First-principles data

We ran HSE06 hybrid DFT on the Vac(Bi)^× defect (site 2 of 2) in rhombohedral Bi4La8SbTe3 (R-3m) (32-atom host supercell) and found that its near-Fermi-level density of states (DOS, window half-width ≈ 0.4 eV) is 0.398 states/eV per atom. We ran r2SCAN meta-GGA on the (10-11) facet of rhombohedral In2NbSe6Ta2 (R32) (film thickness 5.1 Å) and found that its near-Fermi-level density of states (DOS, window half-width ≈ 0.2 eV) is 0.249 states/eV per atom. We ran HSE12s on a thin (001)-oriented layer of Ba2Sr2Zn (thickness ≈ 13 Å, indices referred to the ordered cell) and found that its calculated energy band gap is 0.00 eV. When the In(Zn) defect in hexagonal OSb2Sr2Zn2 (P6_3/mmc) (1 out of 12) is calculated with r2SCAN meta-GGA, the a-axis length is 4.494 Å, the lattice parameter c is 19.61 Å, the average nearest-neighbor distance at the doped site is 2.180 Å and the relative change in mean atomic volume is 1.271 %. When the Si(Ga) defect (site 3 of 8) in trigonal Ga8S3Se5 (P3m1) (12.5% Si substitution) is calculated with r2SCAN+D3(BJ) (remark: doubtful), the lattice parameter c is 31.56 Å. We ran DFT (PBEsol) on hexagonal GeNb3Si2Ti3 (P-62m) and found that its formation enthalpy is -0.69 eV atom⁻¹. We ran AM05 on Sc3AsSeS (Imm2) and found that its calculated energy band gap is 0.00 eV. When the Vac(Sb)^× defect in rhombohedral Ag3SbSe3 (R-3) (supercell size: 28 atoms, reference: pure elements) is calculated with PET-OMat-S (machine-learned potential), the energy of formation is 1.36 eV. We ran GAM on NaCl-type CaTe and found that its volume is 34.4 Å³ per atom. As measured, it has a volume of 31.93 Å³/atom (diffraction). When rhombohedral S2Zr (R-3m) is calculated with HSE06+D3, the volume is 23.5 Å³ per atom. We ran HSE06 hybrid DFT on the (10-10) facet of hexagonal GaMgPd (P-62m) (film thickness 14.9 Å) and found that its near-Fermi-level density of states (DOS, window half-width ≈ 0.2 eV) is 0.279 states/eV per atom. We ran r2SCAN meta-GGA on the (100) surface of TiNbSb (I4mm) (3.5 Å film) and found that its surface energy per unit area is 1.74 J m-2.